{"formula": "CoFeCaC2", "sg": "I-4m2", "xc": "r²SCAN", "unit-cell parameter a [angstrom]": 3.398, "lattice parameter c [angstrom]": 9.961}
{"formula": "KVS2O8", "sg": "C2/m", "xc": "r²SCAN", "unit-cell parameter a [angstrom]": 8.213, "unit-cell parameter b [angstrom]": 5.162, "lattice parameter c [angstrom]": 7.839}
{"formula": "Zn4Pt2La3", "sg": "C2/m", "case": "Cu substitutional on Pt (Cu_Pt), 1 of 6 replaced", "xc": "r²SCAN", "unit-cell parameter a [angstrom]": 11.15, "unit-cell parameter b [angstrom]": 4.443, "lattice parameter c [angstrom]": 8.625, "average bond length at the dopant site (3 nearest neighbors) [angstrom]": 2.519, "volumetric strain based on volume per atom [%]": -0.235}
{"formula": "CaC2N2S2", "sg": "P-1", "case": "Pb substitutional on Ca (Pb_Ca), 1 of 6 replaced", "xc": "HSE06", "unit-cell parameter a [angstrom]": 5.922, "unit-cell parameter b [angstrom]": 5.922, "lattice parameter c [angstrom]": 7.915, "average bond length at the dopant site (4 nearest neighbors) [angstrom]": 2.739, "volumetric strain based on volume per atom [%]": 1.781}
{"formula": "RuZr6Si2", "sg": "P-62m", "xc": "r²SCAN", "unit-cell parameter a [angstrom]": 7.579, "lattice parameter c [angstrom]": 3.564, "ρ_calc [g cm⁻³]": 6.599, "average nearest-neighbor distance [angstrom]": 2.776, "mean separation ⟨d⟩ between silicon and its 9 closest neighbors [angstrom]": 2.883}
{"formula": "Co2YSi2", "sg": "I4/mmm", "case": "Fe substitutional on Co (Fe_Co), x_Fe = 10%", "xc": "r²SCAN", "unit-cell parameter a [angstrom]": 3.861, "lattice parameter c [angstrom]": 9.698, "average bond length at the dopant site (4 nearest neighbors) [angstrom]": 2.241, "volumetric strain based on volume per atom [%]": 0.177}
{"formula": "TaTiSi4", "sg": "F222", "xc": "r²SCAN", "unit-cell parameter a [angstrom]": 4.788, "unit-cell parameter b [angstrom]": 8.299, "lattice parameter c [angstrom]": 8.589}
{"formula": "AuAg4Al", "sg": "Cmmm", "xc": "r²SCAN", "unit-cell parameter a [angstrom]": 3.921, "unit-cell parameter b [angstrom]": 12.76, "lattice parameter c [angstrom]": 4.049, "ρ_calc [g cm⁻³]": 10.75, "average nearest-neighbor distance [angstrom]": 2.818, "min. internuclear distance [angstrom]": 2.818}
{"formula": "Heusler GaPd2Sc", "xc": "r²SCAN", "unit-cell parameter a [angstrom]": 6.337, "ρ_calc [g cm⁻³]": 8.550, "average nearest-neighbor distance [angstrom]": 2.744, "min. internuclear distance [angstrom]": 2.744, "measured": "a = 6.331 Å (polycrystal, Guinier powder XRD)"}
{"formula": "Ag2Mg13", "sg": "P-1", "xc": "r²SCAN", "remark": "doubtful: the k-mesh, or the interpolation on it, may be too coarse", "unit-cell parameter a [angstrom]": 5.964, "unit-cell parameter b [angstrom]": 7.635, "lattice parameter c [angstrom]": 7.765}
{"formula": "SnHgCu2S4", "sg": "Pmn21", "case": "As substitutional on S (As_S) (site 3 of 3), x_As = 12.5%", "xc": "r²SCAN", "unit-cell parameter a [angstrom]": 7.925, "unit-cell parameter b [angstrom]": 6.740, "lattice parameter c [angstrom]": 6.487, "average bond length at the dopant site (4 nearest neighbors) [angstrom]": 2.448, "volumetric strain based on volume per atom [%]": 1.515}
{"formula": "ZnAu4Sr2Ge3", "sg": "P-4m2", "xc": "r²SCAN", "unit-cell parameter a [angstrom]": 4.489, "lattice parameter c [angstrom]": 10.57}
{"formula": "Ga3Pd2RhMg3", "sg": "P-62m", "case": "In substitutional on Mg (In_Mg), 1 of 9 replaced", "xc": "r²SCAN", "unit-cell parameter a [angstrom]": 7.335, "lattice parameter c [angstrom]": 3.117, "average bond length at the dopant site (13 nearest neighbors) [angstrom]": 2.933, "volumetric strain based on volume per atom [%]": 0.643}
{"formula": "HgZn2SSe2", "sg": "Pm", "xc": "r²SCAN", "unit-cell parameter a [angstrom]": 7.013, "unit-cell parameter b [angstrom]": 4.050, "lattice parameter c [angstrom]": 10.02}
{"formula": "HgAg2GeS2Te2", "sg": "Fmm2", "case": "Sb substitutional on Te (Sb_Te), 1 of 8 replaced", "xc": "GGA-PBEsol", "unit-cell parameter a [angstrom]": 8.077, "unit-cell parameter b [angstrom]": 8.691, "lattice parameter c [angstrom]": 12.06, "average bond length at the dopant site (4 nearest neighbors) [angstrom]": 2.686, "volumetric strain based on volume per atom [%]": -0.775}
{"formula": "MgGeAs2 (magnesium germanium arsenide)", "sg": "I-42d", "xc": "HSE06", "unit-cell parameter a [angstrom]": 5.955, "lattice parameter c [angstrom]": 11.11, "ρ_calc [g cm⁻³]": 4.162, "average nearest-neighbor distance [angstrom]": 2.480, "mean separation ⟨d⟩ between arsenic and its 4 closest neighbors [angstrom]": 2.525}
{"formula": "LaYO3 (lanthanum yttrium oxide)", "sg": "P-6m2", "case": "N substitutional on O (N_O), 1 of 18 replaced", "xc": "r²SCAN", "unit-cell parameter a [angstrom]": 6.165, "lattice parameter c [angstrom]": 3.160, "average bond length at the dopant site (4 nearest neighbors) [angstrom]": 2.431, "volumetric strain based on volume per atom [%]": 0.826}
{"formula": "TaWC", "sg": "P-3m1", "xc": "r²SCAN", "unit-cell parameter a [angstrom]": 3.083, "lattice parameter c [angstrom]": 19.13}
{"formula": "LaRh2P2", "sg": "Cmme", "case": "Y substituting for La, 1 in 6", "xc": "r²SCAN", "unit-cell parameter a [angstrom]": 5.919, "unit-cell parameter b [angstrom]": 5.922, "lattice parameter c [angstrom]": 9.577, "average bond length at the dopant site (17 nearest neighbors) [angstrom]": 3.173, "volumetric strain based on volume per atom [%]": -1.027}
{"formula": "Co2RaF6", "sg": "P-31m", "xc": "GGA-PBEsol", "unit-cell parameter a [angstrom]": 5.349, "lattice parameter c [angstrom]": 5.754}
{"formula": "Sn2CuS4", "sg": "I41/amd", "case": "Cd substitutional on Cu (Cd_Cu), 1 of 4 replaced", "xc": "GGA-PBEsol", "unit-cell parameter a [angstrom]": 7.552, "lattice parameter c [angstrom]": 10.61, "average bond length at the dopant site (4 nearest neighbors) [angstrom]": 2.480, "volumetric strain based on volume per atom [%]": 3.789}
{"formula": "Ag3Te", "sg": "Pm-3m", "case": "Au substitutional on Ag (Au_Ag), 1 of 24 replaced", "xc": "r²SCAN", "unit-cell parameter a [angstrom]": 4.318, "average bond length at the dopant site (12 nearest neighbors) [angstrom]": 3.042, "volumetric strain based on volume per atom [%]": 0.123}
{"formula": "In8AgCa2", "sg": "P4/mmm", "xc": "r²SCAN", "unit-cell parameter a [angstrom]": 4.809, "lattice parameter c [angstrom]": 12.02}
{"formula": "Ni2YLaGe4", "sg": "Amm2", "xc": "r²SCAN", "unit-cell parameter a [angstrom]": 4.184, "unit-cell parameter b [angstrom]": 4.217, "lattice parameter c [angstrom]": 16.74, "ρ_calc [g cm⁻³]": 7.149, "average nearest-neighbor distance [angstrom]": 2.547, "min. internuclear distance [angstrom]": 2.280}
{"formula": "InPd6Cr", "sg": "Pmmm", "xc": "GGA-PBEsol", "unit-cell parameter a [angstrom]": 3.903, "unit-cell parameter b [angstrom]": 3.910, "lattice parameter c [angstrom]": 7.805}
{"formula": "Mg4IrZn", "sg": "I4/m", "case": "Ag substituting for Ir, 1 in 10", "xc": "r²SCAN", "unit-cell parameter a [angstrom]": 6.485, "lattice parameter c [angstrom]": 10.99, "average bond length at the dopant site (10 nearest neighbors) [angstrom]": 2.785, "volumetric strain based on volume per atom [%]": 0.696}
{"formula": "SnAg2MgSe4", "sg": "I-42m", "case": "Cd substitutional on Ag (Cd_Ag), 1 of 10 replaced", "xc": "r²SCAN", "unit-cell parameter a [angstrom]": 5.976, "lattice parameter c [angstrom]": 12.41, "average bond length at the dopant site (4 nearest neighbors) [angstrom]": 2.662, "volumetric strain based on volume per atom [%]": 1.017}
{"formula": "Pb3Se2Te", "sg": "P2/m", "xc": "r²SCAN", "unit-cell parameter a [angstrom]": 7.717, "unit-cell parameter b [angstrom]": 4.458, "lattice parameter c [angstrom]": 10.92}
{"formula": "Ni6ZrSi4", "sg": "P-6m2", "case": "Al substitutional on Si (Al_Si) (6-fold site), 1 of 12 replaced", "xc": "r²SCAN", "unit-cell parameter a [angstrom]": 6.532, "lattice parameter c [angstrom]": 3.601, "average bond length at the dopant site (6 nearest neighbors) [angstrom]": 2.384, "volumetric strain based on volume per atom [%]": 0.611}
{"formula": "antiferrodistortive STO", "case": "In substitutional on Sr (In_Sr), 1 of 8 replaced", "xc": "r²SCAN", "remark": "doubtful: the cell's symmetry or starting geometry may have kept it from a lower structure", "unit-cell parameter a [angstrom]": 5.504, "lattice parameter c [angstrom]": 7.793, "average bond length at the dopant site (12 nearest neighbors) [angstrom]": 2.700, "volumetric strain based on volume per atom [%]": -0.957}
{"formula": "Ga2MnSbO8", "sg": "Cmmm", "case": "Si substitutional on Ga (Si_Ga), 1 of 4 replaced", "xc": "r²SCAN", "unit-cell parameter a [angstrom]": 6.276, "unit-cell parameter b [angstrom]": 6.401, "lattice parameter c [angstrom]": 5.911, "average bond length at the dopant site (6 nearest neighbors) [angstrom]": 1.820, "volumetric strain based on volume per atom [%]": -2.937}
{"formula": "Zn4Hg3S7", "sg": "I-4m2", "case": "Te substitutional on S (Te_S) (site 2 of 4), 1 of 14 replaced", "xc": "r²SCAN", "unit-cell parameter a [angstrom]": 3.976, "lattice parameter c [angstrom]": 40.23, "average bond length at the dopant site (4 nearest neighbors) [angstrom]": 2.668, "volumetric strain based on volume per atom [%]": 2.692}